| crystal | space group | system | functional | remark | total magnetic moment per atom [μ_B/atom] | observed |
|---|---|---|---|---|---|---|
| ilmenite TiFeO3 | - | +3% (0001) biaxial strain, out-of-plane dimension fixed | GGA-PBE | - | 0.8 | - |
| 4H-SrMnO3 | P63/mmc | -4.5% biaxial strain in the (0001) plane | GGA-PBE | not the ground state | 0.6 | - |
| CdMnSSe | R3m | +1% biaxial strain in the (0001) plane | GGA-PBEsol | - | 0.0 | - |
| Fe2CoPd | P4/mmm, tetragonal | shear strain of +1.5% between the [100] and [001] directions | GGA-PBEsol | - | 1.8 | - |
| LuMnGe | Pnma, orthorhombic | - | GGA-PBE | - | 0.0 | - |
| Na3CrP2O8 | C2/c, monoclinic | - | r²SCAN | - | 0.2 | saturation moment per atom = 0.2071 μB (powder, in a saturating field, 1.6 K, pulsed-field magnetisation scaled to SQUID data) |
| HfMoO4 | P21/c | - | r²SCAN | - | 0.3 | - |
| MnNiO2 | P4/mmm, tetragonal | - | GGA-PBE | - | 1.6 | - |
| Mn2Ni4InGa | R-3m | -1.2% uniaxial strain along [1-100] | GGA-PBEsol | - | 1.0 | unstrained Mn2Ni4InGa (alloy, Fm-3m): saturation moment per atom = 1.034 μB (6 K, SQUID magnetometry) |
| MgMnBO4 | Ccc2, orthorhombic | - | PBE+U | - | 0.0 | - |
| NaVSeO4 | P-3m1, trigonal | - | PBE+U | - | 0.3 | - |
| LiMnInF6 | P321, trigonal | - | PBE+U | - | 0.6 | - |
| FeCo3 | Pmm2 | -3% biaxial strain in the (010) plane, other dimensions held | optB86b-vdW | - | 1.7 | - |
| In2MnSnTe4 | I-42m, tetragonal | - | revPBE | - | 0.0 | - |
| Hf5Co4Ni | P4/mmm, tetragonal | biaxial ε∥ = +3%, (001) plane | GGA-PBE | - | 0.3 | - |
| PbNiCl4 | C2/m, monoclinic | biaxial ε∥ = -3%, (100) plane | GGA-PBE | - | 0.3 | - |
| HCrO2 | I4/m | - | r2SCAN+rVV10 | - | 0.8 | - |
| Co3PdMn2 | P3m1 | +6.75% shear strain between [0001] and [11-20] | r²SCAN | - | 1.6 | - |
| Fe3GaO6 | R3 | - | GGA-PBEsol | - | 0.5 | - |
| Fe3Co2Mn | P-3m1, trigonal | - | LDA | - | 2.0 | - |
| RbMnGaF6 | Imma, orthorhombic | - | r²SCAN | - | 0.0 | - |
| VO2(B) | C2/m | -3% uniaxial strain along [100], other dimensions held | vdW-DF-cx | - | 0.3 | - |
| Mn3SSe2 | C2/m, monoclinic | biaxial ε∥ = +3%, (010) plane | LAK | - | 0.0 | - |
| Gd2MnCoPb2 | P-4m2 | - | r²SCAN | - | 3.3 | - |